Computed values

- ordered Ga₀.₇₅Al₀.₂₅N (space group Pm), -1% isotropic strain within the (001) plane: RPBE effective mass of electrons 0.21 m0
- Ni3Pb2S2 (space group R-3m): DFT (PBEsol) calculated density 9.053 g/cc, mean NN distance 2.337 Å, cell length a 5.556 Å, unit-cell edge length c 13.48 Å, average nearest-neighbor distance at the 2-coordinate Ni site 2.164 Å; vs experimental value: density 8.867 g/cm³ (shandite (β), 298 K, X-ray density), a = 5.576, c = 13.658 Å (shandite)
- AlN (space group Fm-3m): PET-OMAD-S (machine-learned potential) volume 8.3 A^3/atom; vs experimental value: AlN (P63mc): volume 10.43 Å³/atom (diffraction)
- rock-salt AlAs (space group Fm-3m): PBE+D3(BJ) average DOS within approximately ±0.2 eV of the Fermi level 0.389 states/eV per atom, average Fermi velocity 7.579 10⁵ m/s
- plumbous iodide, nanosheet, biaxial strain ε∥ = +2%: DFT (PBEsol) (remark: without LO-TO splitting) highest-frequency Γ mode without LO–TO splitting 118 cm⁻¹
- VSnSe4, sheet, +1% uniaxial strain in its plane, at right angles to a shortest lattice vector: DFT (PBE) vacuum work function 5.39 eV
- ZnTe (space group P6422), +2.25% biaxial strain in the (0001) plane, other dimensions held: r2SCAN meta-GGA (remark: without LO-TO splitting) highest-frequency Γ mode without LO–TO splitting 174 cm⁻¹; vs experimental value: unstrained ZnTe (zinc blende, F-43m): highest zone-centre phonon 177 cm⁻¹ (single crystal, 300 K, off-resonance Raman)
- ordered Sc₀.₂₅Ga₀.₅Al₀.₂₅N (space group P4̄2m): DFT (PBEsol) effective mass of electrons 0.27 m0
- Zr2CB (space group P4/mmm), on the lattice of Zr2CN: DFT (PBEsol) average DOS within approximately ±0.2 eV of the Fermi level 0.313 states/eV per atom, average Fermi velocity 7.416 10⁵ m/s, Hill shear modulus 153.6 GPa, Hill Young's modulus EH 390.2 GPa, elastic constant C11 473.2 GPa, elastic constant C12 251.4 GPa
- KBiNb₂O₆ (space group Fm3̄m): MACE-MPA-0 (machine-learned potential) ΔHf -2.20 eV atom⁻¹
- WSiC₂ (space group Pm): DFT (PBE) minimum distance from Si to its nearest neighbors 1.843 Å, maximum distance from Si to its first-shell neighbors 1.991 Å
- rutile-type magnesium difluoride, using the CoF₂ cell parameters: DFT (PBEsol) bulk modulus 86 GPa; vs experimental value: unstrained MgF2 (rutile, P42/mnm): bulk modulus 101.6 GPa (isothermal, ultrasonic)
- ordered Ge₀.₅Si₀.₅O₂ (space group Cm), Cm atomic arrangement with 50% mixed pairs: PBEsol+D3 (remark: doubtful: it includes the strain energy of another functional's geometry) energy relative to the Cm ordering with 75% unlike pairs -1.219 meV atom⁻¹
- Zr₂Ti₂CN₃ (space group R3̄m): DFT (PBEsol) ΔHf -1.68 eV atom⁻¹
- CsBa₂PI₂ (space group P6̄m2), strained +2.25% in shear between [0001] and [112̄0]: PBE+D3 (remark: doubtful) harmonic average of the effective mass of holes over crystal directions 5.550 m0
- zinc blende beryllium selenide, strained +3% in shear between [110] and [001]: DFT (PBEsol) low-frequency dielectric constant 7.8
- sinoite (disilicon dinitride oxide), -3% equibiaxial strain in (010), other strain components zero: DFT (PBEsol) minimum optical phonon frequency ω_min at the Γ point (imaginary modes negative) 202.9 cm⁻¹
- Ni₃PdSi₄ (space group Pm), +2.4% uniaxial deformation along [010]: DFT (PBEsol) maximum distance from Si to its first-shell neighbors 2.781 Å, strain averaged over the two transverse directions -0.963 %
- RuCo₂PtSi₈ (space group P2/m): MACE-MPA-0 (machine-learned potential) minimum optical phonon frequency ω_min at the Γ point (imaginary modes negative) 46.95 cm⁻¹
- ordered Ga₀.₅Al₀.₅P (space group P3m1), +0.5% uniaxial deformation along [0001]: r2SCAN meta-GGA effective mass of electrons 0.29 m0
- ordered PbHf₀.₅Ti₀.₅O₃ (space group P4/mmm), P = 5 GPa: DFT (PBEsol) calculated lowest direct band-gap energy E_dir 1.628 eV
- Sn4SeTe3 (space group P4/mmm), -1.5% biaxial strain in the (001) plane: DFT (PBEsol) cell length a 4.321 Å, unit-cell edge length c 12.45 Å, calculated density 6.693 g/cc, mean NN distance 3.032 Å, minimum distance from Te to its nearest neighbors 3.055 Å, maximum distance from Te to its first-shell neighbors 3.232 Å
- CoPtGeSi (space group Pm), +1.5% biaxial strain in the (001) plane: PET-OMat-S (machine-learned potential) energy relative to the unstrained structure 4.944 meV atom⁻¹, mean in-plane stress σ∥ (positive = tensile) 3.649 GPa
- In3Cu5O4 (space group Cm): PBE+D3(BJ) (remark: doubtful) average DOS within approximately ±0.4 eV of the Fermi level 0.207 states/eV per atom
- indium monophosphide (space group P6̄m2): DFT (PBEsol) volume 21.0 A^3/atom; vs experimental value: InP (F-43m): volume 25.41 Å³/atom (diffraction)
- Ba₃TaTi₂O₉ (space group P4/mmm): revPBE (remark: doubtful: it includes the strain energy of another functional's geometry) ΔHf -3.04 eV atom⁻¹
- ordered Mg₀.₅Zn₀.₅SiO₃ (space group Cm), +1% isotropic strain within the (100) plane: DFT-LDA volume 9.9 A^3/atom
- RbCr₂O₆ (space group Fd3̄m): DFT-LDA magnetic moment per atom 0.10 Bohr magnetons per atom
- ordered Cd₀.₂₅Zn₀.₇₅S (space group P3m1): DFT (PBEsol) calculated lowest direct band-gap energy E_dir 1.348 eV; vs experimental value: Cd0.25Zn0.75S (alloy, P63mc): band gap 3.2 eV (film, optical absorption)
- ordered W₀.₅Mo₀.₅O₃ (space group P4mm): DFT (PBE) cell length a 5.331 Å, unit-cell edge length c 4.066 Å, calculated density 5.400 g/cc, mean NN distance 1.821 Å, maximum distance from O to its first-shell neighbors 1.913 Å
- H₂CdGeO₄ (space group Pm): DFT (PBEsol) harmonic average of the effective mass of holes over crystal directions 1.512 m0, Hill shear modulus 61.39 GPa, Hill Young's modulus EH 160.2 GPa
- GeSiN₂O (space group P2₁), -2.4% isotropic strain within the (001) plane: PET-OMat-S (machine-learned potential) energy relative to the unstrained structure 11.69 meV atom⁻¹, mean in-plane stress σ∥ (positive = tensile) -6.022 GPa